{"compound": "aluminum antimonide", "space_group": "F-43m, #216", "method": "revTPSS", "cell volume per atom [A^3/atom]": 29.5, "observed": "volume 28.86 Å³/atom (diffraction)"}
{"compound": "SnSi5", "space_group": "C2/m, #12", "method": "PET-OMat-S (machine-learned potential)", "cell volume per atom [A^3/atom]": 22.6}